ordered KTa0.5Nb0.5O3 (P4mm, tetragonal) was studied in GGA-PBE, where its cell length a equals 4.011 Å, its c equals 8.220 Å, its mass per unit volume equals 5.625 g/cc, its average nearest-neighbor distance ⟨dNN⟩ equals 2.119 Å, its smallest first-neighbour distance of niobium equals 1.877 Å and its distance from niobium to the furthest atom in its first coordination sphere equals 2.231 Å. Within GGA-PBEsol, ordered Ga0.75Al0.25Sb0.25As0.75 (Pm, monoclinic) is found to have a formation energy per atom of -0.3 eV per atom. CdCo4O5 (I-4m2, tetragonal) was studied in r²SCAN, where its mass per unit volume equals 5.675 g/cc, its average nearest-neighbor distance ⟨dNN⟩ equals 1.992 Å, its cell length a equals 3.321 Å, its c equals 22.72 Å and its ⟨dNN⟩ (Co site, 4-fold coordination) equals 1.970 Å. Within rVV10, ordered Mg0.5Cd0.5PbO2 (I4mm, tetragonal) ((001) plane strained biaxially by +0.8%) (remark: doubtful: the gap is so narrow that the bands may be inverted) is found to have a conduction-band effective mass of 0.31 m_0. monoclinic Cr3Se4 (C2/m, monoclinic) (uniaxial strain ∥ [010]: -1%) was studied in GGA-PBE, where its total magnetic moment per atom equals 1.4 μB/atom. Within PET-MAD-S 1.6 (machine-learned potential), CsAgF3 perovskite (I4/mcm) is found to have an average volume per atom of 17 Å^3/atom. Measurements on it find a volume of 17.94 Å³/atom (diffraction). ordered NaAl0.5In0.5Si2O6 (C2, monoclinic) (+2.4% equibiaxial strain in (001), other strain components zero) was studied in mBJ, where its theoretical band gap equals 6.1 eV. TiNb2CN2 (I4mm, tetragonal) (uniaxial strain ∥ [001]: +1.6%) was studied in GGA-PBE, where its theoretical band gap equals 0.0 eV. L10 MnNi (external pressure of 3 GPa) was studied in GGA-PBE (remark: doubtful: the run may have ended in a false, metastable or unconverged electronic or spin state), where its cell length a equals 2.524 Å, its c equals 3.588 Å, its mass per unit volume equals 8.255 g/cc, its average nearest-neighbor distance ⟨dNN⟩ equals 2.524 Å, its smallest first-neighbour distance of manganese equals 2.524 Å and its distance from manganese to the furthest atom in its first coordination sphere equals 2.531 Å. In experiments on MnNi (L1_0, P4/mmm) at ambient pressure, a = 2.6, c = 3.55 Å (small primitive tetragonal cell). Within SevenNet-l3i5 (machine-learned potential), GaBi3Al4O12 (R3, rhombohedral) is found to have a lowest zone-centre optic mode frequency (negative when imaginary) of 74.73 cm-1. Ge2Si (Imm2, orthorhombic) (external pressure of 8 GPa) was studied in GGA-PBEsol, where its mh* (harmonic average over directions) equals 0.147 m_0. Within r²SCAN, ordered Mg0.2Cd0.2Hg0.6Te (Imm2, orthorhombic) (remark: without LO-TO splitting) is found to have a highest Γ-point phonon frequency of 261 cm-1. Within PET-OMat-S (machine-learned potential), ZnTe (zinc telluride) (F-43m, cubic) is found to have an average volume per atom of 30 Å^3/atom. In the lab, it shows a volume of 28.22 Å³/atom (diffraction). Within LDA, PbMoS2Se2 (Cm, monoclinic) is found to have an average volume per atom of 22 Å^3/atom. Within LDA, SnSi2 (Imm2, orthorhombic) (remark: without LO-TO splitting) is found to have a highest Γ-point phonon frequency of 475 cm-1. ordered Ga0.5Al0.25In0.25Sb (Pmm2, orthorhombic) (uniaxial strain ∥ [010]: +4.5%) was studied in PET-OMat-S (machine-learned potential), where its average volume per atom equals 32 Å^3/atom.